Calculated properties

Formula  Symmetry  Case  Functional  Remark  Result  expt.
Ta2WC3  #139  -  MACE-MPA-0 (machine-learned potential)  -  formation energy -0.38 eV per atom  -
LiMnAsO4  #82  +1.6% uniaxial strain along [001], other dimensions held  DFT-PBE  -  total magnetic moment per atom 0.71 μ_B/atom  -
WC-type VN  -  -  DFT (r2SCAN)  -  average volume per atom 8.5 Å³/atom  VN (Fm-3m): volume 8.77 Å³/atom (diffraction)
CsAg3O2  #164  -  hybrid DFT (HSE06)  -  calculated lowest direct band-gap energy E_dir 2.650 eV  -
RbAsF6  #148  at 6 GPa  GW (G₀W₀@PBE)  -  calculated band gap 9.78 eV  -
In2NAs  P3m1  +0.5% biaxial strain in the (0001) plane  DFT (r2SCAN)  -  calculated band gap 0.00 eV  -
Sr2TiGeO6  #225  -  PBEsol+U  doubtful  orientationally averaged effective hole mass (harmonic average) 1.049 mₑ  -
ZrMo5N6  C2/m  +0.8% biaxial strain in the (001) plane  DFT (r2SCAN)  -  longest center-to-vertex distance in the N coordination polyhedron 2.288 Å; lattice strain Δd/d0 of the (001) planes -0.445 %  -